[revPBE] calcium tetraborate (CaB4O7) (P21/c, No. 14): calculated lowest direct bandgap = 5.68 eV
[PBE0] marcasite-type ruthenium diantimonide: calculated lowest direct bandgap = 1.56 eV; vs measured: smallest direct gap 0.79 eV (orthorhombic marcasite-type, single crystal, along c, infrared reflectivity)
[HSE] Cr2Sr3O8 (R-3m, No. 166): calculated lowest direct bandgap = 2.35 eV
[BEEF-vdW] wurtzite MgTe (P63mc): calculated lowest direct bandgap = 2.42 eV; vs measured: band gap 3.49 eV (β, wurtzite, direct)
[LAK] CsGdZnTe3 (Cmcm): calculated lowest direct bandgap = 1.90 eV; vs measured: band gap 2.12 eV (orthorhombic, approximate)
[r2SCAN0] alpha-PbAlO4B: calculated lowest direct bandgap = 5.19 eV
[G0W0@r2SCAN, plus r2SCAN's shift by spin-orbit coupling] yellow-phase CsSnI3 (Pnma), on the r2SCAN+rVV10 structure: calculated lowest direct bandgap = 3.28 eV
[HSEsol] chalcostibite CuSbS2 (Pnma): calculated lowest direct bandgap = 1.70 eV; vs measured: smallest direct gap 1.6 eV (300 K, optical absorption)
[B3LYP] Cu2Cs3I5 (Pnma, No. 62): calculated lowest direct bandgap = 3.89 eV; vs measured: band gap 3.8 eV (single crystal)
[PBE0] chalcopyrite CuInS2 (I-42d): calculated lowest direct bandgap = 1.94 eV; vs measured: band gap 1.53 eV (chalcopyrite, single crystal, 300 K, spectroscopic ellipsometry)
[BLYP] BaTiSi3O9 (P-6c2): calculated lowest direct bandgap = 3.03 eV
[r2SCANh] antimony selenoiodide (SbSeI) (Pnma, No. 62), using the r2SCAN-rVV10 relaxed structure: calculated lowest direct bandgap = 2.14 eV